InGaAl2P4 (space group P1) by HSE06@PBE => computed energy gap 2.0 eV
lanthanum ferrite (LaFeO$_3$) (space group Imma) by TPSS => computed energy gap 0.0 eV
In$_3$NAsSb (space group P3m1) by DFT (r2SCAN) => cell volume per atom 26 Å^3/atom
PtNi$_3$SiGe$_3$ (space group Pm), -3.6% isotropic strain within the (001) plane by DFT (PBEsol) => D(E) averaged from about 0.2 eV below to about 0.2 eV above E$_F$ 0.379 states/eV per atom, energy difference ΔE with respect to the unstrained lattice 28.72 meV per atom, average in-plane stress (tensile positive) -9.377 GPa
delta′-Ti2N (space group I41/amd) by DFT (PBE) => cell volume per atom 13 Å^3/atom; vs measured: volume 12.58 Å³/atom (diffraction)
HfTiCSi (space group Pmn2$_1$), -2.4% isotropic strain within the (001) plane by SCAN => D(E) averaged from about 0.2 eV below to about 0.2 eV above E$_F$ 0.349 states/eV per atom, energy difference ΔE with respect to the unstrained lattice 18.62 meV per atom, average in-plane stress (tensile positive) -9.365 GPa
Y$_2$Mg$_3$Cd$_5$ (space group Amm2) by DFT (r2SCAN) => computed energy gap 0.0 eV
InWO$_3$ (space group Pm$\bar{3}$m), +1.5% [001] uniaxial strain by PBE+rVV10L (remark: doubtful) => D(E) averaged from about 0.2 eV below to about 0.2 eV above E$_F$ 0.245 states/eV per atom
W$_2$Se$_3$Te, two-dimensional structure, in-plane ε$_{xx}$ = ε$_{yy}$ = +0.8% by DFT (LDA) => hole effective mass (harmonic mean over directions) 0.391 m_0
RuCoNi2Si8 (space group P4mm), -0.5% biaxial strain in the (001) plane by DFT (PBE) => lattice parameter a 3.816 angstrom, unit cell dimension c 11.19 angstrom, ρ 5.117 g cm⁻³, mean nearest-neighbour distance 2.336 angstrom, shortest Si nearest-neighbour distance 2.293 angstrom, longest Si–X distance (X = first-shell neighbor) 3.074 angstrom
Ag$_6$InSn (space group P4/mmm) by PET-OMat-S (machine-learned potential) => E$_{form}$ 0.0 eV per atom
Al$_3$B$_4$N$_7$ (space group Cm), external pressure of 2 GPa by r2SCAN+rVV10 => cell volume per atom 10 Å^3/atom
rutile (titanium dioxide) by MACE-MPA-0 (machine-learned potential) => bulk modulus K 199 GPa; vs measured: bulk modulus 215 GPa (rutile)
Mg$_3$Mn$_3$CrO$_8$ (space group C2/m) by DFT (r2SCAN) => net magnetic moment μ 0.1 Bohr magnetons per atom
IrCu (space group P$\bar{6}$m2), under biaxial strain of +2.25% in the (0001) plane, other dimensions fixed by PET-OMat-S (machine-learned potential) (remark: without LO-TO splitting) => maximum zone-center phonon frequency (no LO-TO splitting) 223 cm-1
InGaAlP$_3$ (space group P3m1) by GFN1-xTB (tight binding) (remark: without LO-TO splitting) => maximum zone-center phonon frequency (no LO-TO splitting) 388 cm-1
Ti$_2$Ni$_2$GeSi (space group P2$_1$/m) by DFT (r2SCAN) => cell volume per atom 13 Å^3/atom
rock-salt rubidium fluoride by HSEsol+SOC => computed minimum direct band gap 7.710 eV; vs measured: band gap 10.0 eV (cubic NaCl)
LiNa$_2$CuSe$_2$ (space group P$\bar{6}$m2), -1% isotropic strain within the (0001) plane by DFT (r2SCAN) => energy difference ΔE with respect to the unstrained lattice 1.602 meV per atom, average in-plane stress (tensile positive) -1.315 GPa
cubic barium zirconate by DFT (PBEsol) => CBM effective mass 0.47 m_0
SnC3Si (space group R3m) by DFT (PBE) => cell volume per atom 12 Å^3/atom
SiC$_7$ (space group P$\bar{4}$3m) by GW (G0W0 from PBE) => computed energy gap 3.8 eV
sodium disulfide (NaS) (space group P6$_3$/mmc) by TPSS => D(E) averaged from about 0.2 eV below to about 0.2 eV above E$_F$ 1.994 states/eV per atom, Fermi velocity averaged over the Fermi surface 1.237 10⁵ m/s
IrCoPt$_2$O$_6$ (space group Cmmm) by PBE+U => net magnetic moment μ 0.3 Bohr magnetons per atom